Al$_6$Cu$_2$Ru [P-3m1], point defect Ag$_{\mathrm{Cu}}$, 1 out of 8 by r2SCAN -> lattice constant a 4.047 Å, lattice constant c 10.34 Å, mean distance from the doped site to its 8 nearest neighbours 2.635 Å, change in volume per atom 1.362 %
VGa$_4$O$_8$ [C2/m], point defect Si$_{\mathrm{Ga}}$ (4-fold site), 1 out of 8 by r2SCAN -> lattice constant a 12.19 Å, lattice constant b 2.981 Å, lattice constant c 9.483 Å, mean distance from the doped site to its 4 nearest neighbours 1.648 Å, change in volume per atom -0.586 %
Pd$_2$LaBaAs$_2$ [P-3m1] by r2SCAN -> lattice constant a 4.380 Å, lattice constant c 8.784 Å
calcium pyrovanadate [C2/m] by HSE06 -> lattice constant a 7.232 Å, lattice constant b 9.303 Å, lattice constant c 4.952 Å, density 3.003 g/cm³, mean distance to the nearest neighbour 1.806 Å, β of the conventional cell 102.5 °
Al$_2$SrGe$_2$O$_8$ [P-3], point defect N$_{\mathrm{O}}$ (2-fold site), 1 out of 24 by r2SCAN -> lattice constant a 5.312 Å, lattice constant c 7.802 Å, mean distance from the doped site to its 2 nearest neighbours 1.774 Å, change in volume per atom 0.387 %
Ni$_3$RuGe$_2$ [Pmc2$_1$] by r2SCAN -> lattice constant a 3.727 Å, lattice constant b 7.128 Å, lattice constant c 5.554 Å, density 9.507 g/cm³, mean distance to the nearest neighbour 2.359 Å, mean distance from Ge to its 9 nearest neighbours 2.446 Å
CdTlSb [Pnma] by PBEsol -> lattice constant a 8.074 Å, lattice constant b 4.927 Å, lattice constant c 8.395 Å; vs observed: a = 8.177, b = 4.885, c = 8.514 Å (diffraction, on the paper's own axes)
ordered Zr$_{0.5}$Ti$_{0.5}$Au$_3$ [C2/m] by r2SCAN -> lattice constant a 8.729 Å, lattice constant b 4.325 Å, lattice constant c 8.604 Å
Mn$_3$RhTe$_8$ [R-3m] by r2SCAN+rVV10 -> lattice constant a 7.679 Å, lattice constant c 18.76 Å, density 6.700 g/cm³, mean distance to the nearest neighbour 2.672 Å, mean spacing of the layers 6.253 Å
beta-zinc diphosphide [P2$_1$/c], point defect Au$_{\mathrm{Zn}}$ (site 2 of 2), 1 out of 16 by r2SCAN -> lattice constant a 8.876 Å, lattice constant b 7.275 Å, lattice constant c 7.471 Å, mean distance from the doped site to its 4 nearest neighbours 2.425 Å, change in volume per atom 0.126 %
zirconium dioxide [P4$_2$/nmc], point defect Ca$_{\mathrm{Zr}}$, 1 out of 16 by r2SCAN -> lattice constant a 3.632 Å, lattice constant c 5.197 Å, mean distance from the doped site to its 4 nearest neighbours 2.286 Å, change in volume per atom 1.101 %
Nb$_2$TaAsP$_2$ [Imm2] by r2SCAN -> lattice constant a 3.369 Å, lattice constant b 3.370 Å, lattice constant c 34.72 Å
MoSnS$_2$Se$_2$ [P1], point defect P$_{\mathrm{S}}$ (site 1 of 4), 1 out of 12 by r2SCAN+rVV10 -> lattice constant a 3.401 Å, lattice constant b 6.482 Å, lattice constant c 12.66 Å, mean distance from the doped site to its 3 nearest neighbours 2.494 Å, change in volume per atom -0.526 %
In$_3$Pd$_{12}$Hf [P4/mmm] by r2SCAN -> lattice constant a 3.986 Å, lattice constant c 16.06 Å
Cd$_4$CsP$_3$ [P4/mmm], point defect Sn$_{\mathrm{P}}$ (4-fold site), 1 out of 12 by r2SCAN -> lattice constant a 4.443 Å, lattice constant c 10.90 Å, mean distance from the doped site to its 4 nearest neighbours 2.865 Å, change in volume per atom 1.912 %
Fe$_{2}$Si$_{2}$Tb [I4/mmm, #139], gallium-on-silicon substitution (GaSi), 1 out of 10 by PBEsol (remark: not the ground state) -> lattice constant a 3.909 Å, lattice constant c 9.471 Å, mean distance from the doped site to its 5 nearest neighbours 2.366 Å, change in volume per atom 0.978 %